Computed values

We ran r2SCAN on InSn3 (I-42d) and found that its volume is 27.4 Å^3/atom. When WIrO4 (Cmmm) is calculated with PET-OMAD-S (machine-learned potential), the volume is 11.0 Å^3/atom. When Ti2Co2Ag (P4/mbm) is calculated with LDA, the volume is 13.1 Å^3/atom. We ran PBEsol on monoclinic Ba2BiTaO6 (uniaxial strain ε = +0.75% along [001]) and found that its volume is 15.6 Å^3/atom. We ran PBEsol on FeCo5Pd (R3m) (uniaxial strain ε = -1.6% along [11-20]) and found that its volume is 11.2 Å^3/atom. When Ba2CdH6 (I4/mmm) is calculated with PBEsol, the volume is 14.2 Å^3/atom. When CaPtSi3 (Cmmm) is calculated with PBEsol, the volume is 18.1 Å^3/atom. When C4H3F2N (Pbca) is calculated with rVV10, the volume is 10.0 Å^3/atom. Experiment gives C4H3F2N (Pbca) a volume of 10.40 Å³/atom (120 K, diffraction). When CaSnS2 (P4/nmm) (started as P21/m) is calculated with HSE06, the volume is 24.1 Å^3/atom. We ran PET-OMAD-S (machine-learned potential) on Ba6As3P (Cm) and found that its volume is 36.0 Å^3/atom. We ran r2SCAN on Cd2Al2SiGeO8F2 (C2) (uniaxial strain ε = -1.6% along [010]) and found that its volume is 10.9 Å^3/atom. When Mn13Fe3 (Amm2) ((100) plane strained biaxially by -1.2%) is calculated with PBEsol (remark: doubtful), the volume is 10.4 Å^3/atom. When ZrFeRhIn (F-43m) is calculated with PBEsol, the volume is 15.7 Å^3/atom. We ran r2SCAN on PtPd2Cu9 (P4/mmm) and found that its volume is 12.5 Å^3/atom. We ran PBEsol on A15 Mo3Ge (under an applied pressure of 4.5 GPa) and found that its volume is 14.5 Å^3/atom. When rock-salt YSe (uniaxial strain ε = -0.8% along [001]) is calculated with M06-SX, the volume is 23.7 Å^3/atom. Measurements on unstrained YSe (Fm-3m) find a volume of 23.19 Å³/atom (diffraction).